Calculations on SnCaRb2Te4 (space group I-42m) with DFT-PBEsol yield an atomic volume of 36.6 Å^3/atom.

Calculations on L12 TiPt3 (space group Pm-3m) with rSCAN yield an atomic volume of 15.1 Å^3/atom. Measurements on it find a volume of 14.80 Å³/atom (diffraction).

Calculations on Chevrel-phase Mo3S4 with PET-MAD-S 1.6 (machine-learned potential) yield an atomic volume of 19.5 Å^3/atom. Experimentally, it has a volume of 18.99 Å³/atom (diffraction).

With DFT-PBEsol, we obtain for LaV2B2 (space group I4/mmm) an atomic volume of 15.0 Å^3/atom.

With DFT-PBEsol, we obtain for Pt2SnWS8 (space group C2/m) an atomic volume of 21.3 Å^3/atom.

Calculations on Ni3Pt5Si4 (space group I-42m) (I-42m order with 58% unlike pairs) with PET-OMat-S (machine-learned potential) yield an atomic volume of 14.6 Å^3/atom.

Calculations on Nb3WS7Te (space group Pm) (+2.4% biaxial strain in the (001) plane) with r2SCAN+rVV10 yield an atomic volume of 21.2 Å^3/atom.

With DFT-PBEsol, we obtain for CrW2TiN4 (space group P3m1) (P3m1 order with 14% unlike pairs) an atomic volume of 9.4 Å^3/atom.

With DFT-PBEsol, we obtain for In3GaN2Sb2 (space group Pm) (-1.2% uniaxial strain along [001]) an atomic volume of 20.6 Å^3/atom.

With HSE12s, we obtain for Mo6CoTa2 (space group C2/m) an atomic volume of 15.7 Å^3/atom.

Calculations on PdPt2Fe3 (space group Imma) (spins ferromagnetic) with DFT-PBEsol yield an atomic volume of 13.3 Å^3/atom.

With DFT-r2SCAN, we obtain for VLiO3 (space group R-3) an atomic volume of 9.6 Å^3/atom.

With r2SCAN-L, we obtain for Pb2Ti3Zr3 (space group P-6m2) an atomic volume of 20.9 Å^3/atom.

With vdW-DF, we obtain for Li2AuS2 (space group I4/mmm) an atomic volume of 20.0 Å^3/atom.

Calculations on Hf3S5Te (space group P3m1) with r2SCAN+D3(BJ) yield an atomic volume of 23.5 Å^3/atom.

With DFT-PBEsol, we obtain for Zn3Pb2SeTe4 (space group Immm) an atomic volume of 26.1 Å^3/atom.

With rev-vdW-DF2, we obtain for GeIBr2 (space group C2/m) (at 1 GPa) an atomic volume of 34.4 Å^3/atom.

With PET-OMAD-S+D3(BJ) (machine-learned potential), we obtain for C12Cl8N4S2 (space group C2/m) (at 1 GPa) an atomic volume of 15.0 Å^3/atom.

With DFT-PBEsol, we obtain for Ni5Fe3 (space group P4/mmm) (at 9 GPa) an atomic volume of 10.2 Å^3/atom.

Calculations on ZnPd2Co (space group P4mm) (+1.5% biaxial strain in the (001) plane) with DFT-r2SCAN yield an atomic volume of 13.6 Å^3/atom.

Calculations on Ir2Pd3PtFe2 (space group Pmmm) with DFT-r2SCAN yield an atomic volume of 14.3 Å^3/atom.

With SevenNet-l3i5 (machine-learned potential), we obtain for MgCd2Hg2Te5 (space group C2/m) (at 2 GPa) an atomic volume of 27.8 Å^3/atom.

With DFT-HSE06, we obtain for AlAuHf2 (space group I4/mmm) an atomic volume of 18.7 Å^3/atom.

Calculations on Ga2Zr4S (space group C2/m) with PET-OMat-S (machine-learned potential) yield an atomic volume of 19.6 Å^3/atom.